## MgCd2S3 (P63mc), +2% biaxial strain in the (10-10) plane, other dimensions held
DFT (LDA) results
computed band gap: 1.21 eV

## GeSi2N4 (P21/m), +2.4% uniaxial strain along [001], other dimensions held
PBE0@PBE results
computed band gap: 5.40 eV

## LiNi2Sn (Fm-3m), +2% biaxial strain in the (110) plane, other dimensions held
DFT-PBE results
computed band gap: 0.00 eV

## zinc-blende ZnSe (F-43m)
r²SCAN+rVV10 results
computed band gap: 1.86 eV
experiment: band gap 2.8 eV (bulk)

## LiTaO3 (Cmcm, no. 63)
DFT-PBE results
computed band gap: 3.73 eV
experiment: LiTaO3 (R3c): band gap 4.71 eV (UV absorption edge)

## HfGeO4 (R-3m)
SCAN results
computed band gap: 5.00 eV

## Hg5STe4 (Cm, no. 8), constrained to the Cd5STe4 lattice
DFT-PBEsol results
computed band gap: 0.00 eV

## TiO2 (P3_121, no. 152)
PBEsol0 results
computed band gap: 5.78 eV
experiment: TiO2 (phase not stated): band gap 3.0 eV (bulk)

## SiGe2 (Pnnm, no. 58)
DFT-r2SCAN results
computed band gap: 0.00 eV

## Sc2InGaO6 (P-3m1), -1% biaxial strain in the (0001) plane
DFT-PBEsol results
computed band gap: 2.28 eV

## CsCl-type AuCd, biaxially strained by +2.4% in the (001) plane
revPBE results
computed band gap: 0.00 eV

## CoNi3Si8 (C2/m, no. 12), +1.5% axial strain in the [010] direction
DFT (LDA) results
computed band gap: 0.00 eV

## β-SiC, +3% biaxial strain parallel to (001), zero out-of-plane strain
GW (G0W0 from PBEsol) results
computed band gap: 1.96 eV
experiment: unstrained SiC (3C, F-43m): band gap 2.3 eV (indirect)

## ZrS2, sheet, on the lattice of ZrSe2
DFT-PBEsol results
computed band gap: 1.36 eV

## SrSnO3 (Pm-3m, no. 221), constrained to the SrTiO3 lattice
SCAN results
computed band gap: 3.85 eV
experiment: unstrained SrSnO3 (perovskite, Pnma): optical gap 4.06 eV

## HfZrCN (P3m1, no. 156), -2.4% axial strain in the [1-100] direction
optB88-vdW results
computed band gap: 0.00 eV